Computed values

Compound & Space group & System & Method & Remark & Result & experiment \\
\hline
ordered AlP$_{0.2}$As$_{0.8}$ & I$\bar{4}$ & -4.5% equibiaxial strain in (001) & PBEsol & - & unit-cell parameter a 8.512 angstrom; unit cell dimension c 5.884 angstrom; mass density 3.627 g/cm³; average nearest-neighbor distance ⟨d$_{NN}$⟩ 2.382 angstrom; shortest As–neighbor distance in the first coordination shell 2.419 angstrom; distance from As to its farthest first-shell neighbor 2.425 angstrom & - \\
ordered Mg$_{0.2}$Hg$_{0.8}$S & I$\bar{4}$ & uniaxial strain ε = -1.5% along [110] & PET-MAD-S 1.6+D3(BJ) (machine-learned potential) & - & atomic volume 25.0 Å3/atom & - \\
barium stannate (BaSnO$_3$) & Imma & relaxed from Pnma & rigid-ion Morse (force field) & - & atomic volume 14.0 Å3/atom & BaSnO3 (Pm-3m): volume = 13.87 Å³/atom (diffraction) \\
InGaNAs & P3m1 & +2.4% strain along [11$\bar{2}$0], no Poisson relaxation & PBEsol & - & average nearest-neighbor distance ⟨d$_{NN}$⟩ 2.203 angstrom; shortest As–neighbor distance in the first coordination shell 2.376 angstrom; distance from As to its farthest first-shell neighbor 2.692 angstrom & - \\
Mg$_2$ZnO$_3$ & I4/mmm & - & PBEsol & - & lowest Γ-point phonon frequency excluding acoustic modes (imaginary reported as negative) 159.7 cm⁻¹; average ε$_∞$ 3.841; polarization-averaged long-wavelength refractive index 1.960; extraordinary minus ordinary refractive index -0.028 & - \\
pseudobrookite magnesium dititanate & - & at a pressure of 3 GPa & PBEsol & - & unit-cell parameter a 3.707 angstrom; lattice parameter b 9.652 angstrom; unit cell dimension c 9.915 angstrom; mass density 3.745 g/cm³; average nearest-neighbor distance ⟨d$_{NN}$⟩ 1.876 angstrom; shortest O–neighbor distance in the first coordination shell 1.797 angstrom & MgTi2O5 (Cmcm): a = 3.745, b = 9.728, c = 9.99 Å (diffraction, on the paper's own axes); MgTi2O5 (Cmcm) at ambient pressure: density = 3.66 g/cm³ \\
SmRuSi & P4/nmm & +2.4% equibiaxial strain in (001) & MACE-MPA-0 (machine-learned potential) & - & energy difference ΔE with respect to the unstrained lattice 14.87 meV atom⁻¹; average of the two in-plane principal stresses (tension taken as positive) 4.890 GPa & - \\
AgCuGa$_2$O$_4$ & P$\bar{6}$m2 & - & r²SCAN & - & computed minimum direct energy gap 1.529 eV & - \\
CoZrH$_3$ & Cmcm & FM ordering & MS2 & doubtful & largest atomic spin magnetic moment 1.220 Bohr magnetons & - \\
YLuP4C4 & P4/m & - & r²SCAN & - & ΔE$_f$ 0.28 eV/atom & - \\
Ge$_3$N$_2$O$_3$ & Cmc2$_1$ & - & MACE-MPA-0 (machine-learned potential) & without LO-TO splitting & highest optical phonon frequency at Γ 857 cm⁻¹ & - \\
CsRbNaScF$_6$ & P4/nmm & - & PBEsol & doubtful & electron effective mass m* 7.12 mₑ & - \\
CuBiSe$_2$ & P3m1 & - & PET-OMat-S (machine-learned potential) & doubtful: it includes the strain energy of another functional's geometry & ΔE$_f$ -0.10 eV/atom & CuBiSe2 (phase not stated): formation enthalpy = -105.9 kJ/mol (298 K, EMF) \\
GST124 (GeSb$_2$Te$_4$) & - & two-dimensional crystal & PBEsol & - & E$_{vac}$ − E$_{VBM}$ 4.86 eV & - \\
MoNbTi$_2$O$_8$ & C2/m & at a pressure of 8 GPa & optB88-vdW & - & DOS within ~0.4 eV of E$_F$ 0.420 states/eV per atom; near-E$_F$ spin polarization 21.13 %; largest atomic spin magnetic moment 1.147 Bohr magnetons & - \\
CoNiAl$_2$ & P4/mmm & +2% equibiaxial strain in (001) & PET-OMat-S (machine-learned potential) & - & atomic volume 12.0 Å3/atom & - \\
WPI & P$\bar{6}$m2 & - & LDA & - & Fermi-level density of states 0.547 states/eV per atom & - \\
InGa$_2$PAs$_2$ & P3m1 & - & PBE & - & ΔE$_f$ -0.29 eV/atom & - \\
La$_2$Cu$_2$Ag & P4/mbm & same cell size and shape as La$_2$Cu$_2$In & LDA (VWN) & doubtful & DOS within ~0.2 eV of E$_F$ 0.678 states/eV per atom & - \\
HfMo$_2$Si$_2$ & I4/mmm & - & LDA & - & DOS within ~0.2 eV of E$_F$ 0.960 states/eV per atom & - \\
Hf$_2$MoN$_3$ & P$\bar{3}$m1 & - & PBE & - & ΔE$_f$ -1.19 eV/atom & - \\
fcc nickel & - & - & PBE+D2 & - & net magnetization 0.66 Bohr magnetons per atom & saturation moment per atom = 0.6 μB (fcc) \\
ScNbO4 & Cmmm & - & BLYP & - & computed bandgap 2.18 eV & ScNbO4 (monoclinic wolframite-type, P2/c): band gap = 4.8 eV (powder, UV-vis diffuse reflectance) \\
SiO2 & P3121 & +1.2% biaxial strain in the (0001) plane & PBEsol & - & energy difference ΔE with respect to the unstrained lattice 0.873 meV atom⁻¹; average of the two in-plane principal stresses (tension taken as positive) 0.899 GPa & - \\
tin diselenide (SnSe$_2$) & - & two-dimensional crystal & PBEsol & - & unit-cell parameter a 3.798 angstrom; average nearest-neighbor distance ⟨d$_{NN}$⟩ 2.707 angstrom; thickness between the outermost atoms 3.173 angstrom; shortest Sn–neighbor distance in the first coordination shell 2.707 angstrom; distance from Sn to its farthest first-shell neighbor 2.707 angstrom & - \\
wurtzite SnC & P63mc & +1.5% biaxial strain in the (0001) plane & optB88-vdW & - & electron effective mass m* 0.05 mₑ & - \\
Ba$_2$FeTe$_3$ & P$\bar{6}$ & - & r²SCAN & - & computed bandgap 0.54 eV & - \\
NbVReWS8 & Pmm2 & - & LDA & - & atomic volume 16.7 Å3/atom & - \\
MnIrB$_2$P$_2$ & P1 & at a pressure of 2 GPa & PBEsol & doubtful: the cells may differ in a second way, such as a distortion that only some of them made, so their differences needn't come from the stated change & unit-cell parameter a 3.387 angstrom; lattice parameter b 4.068 angstrom; unit cell dimension c 5.049 angstrom; mass density 8.200 g/cm³; average nearest-neighbor distance ⟨d$_{NN}$⟩ 2.088 angstrom; shortest Ir–neighbor distance in the first coordination shell 2.147 angstrom & - \\
NaLaZr$_2$O$_6$ & Cmmm & - & PBE & doubtful & electron effective mass m* 0.81 mₑ & - \\
Cu2O & Pn-3m & - & r²SCAN+D3(BJ) & - & modulus of rigidity (Hill average) 3.38 GPa; modulus of elasticity (Hill average) 10.06 GPa; C$_{11}$ 137.7 GPa; C$_{12}$ 125.7 GPa; C$_{44}$ 2.26 GPa & shear modulus = 10.3 GPa (single crystal, ultrasonic), Young's modulus = 30.1 GPa, C11 = 121 GPa, C12 = 105 GPa (cuprite, simple cubic, quoted earlier experiment), C44 = 13.6 GPa (cuprite, 293 K) \\
gallium phosphide (GaP) & R$\bar{3}$m & - & LDA & - & harmonic average of the effective mass of holes over crystal directions 0.191 mₑ & GaP (sphalerite, F-43m): hole mass = 0.67 m_e \\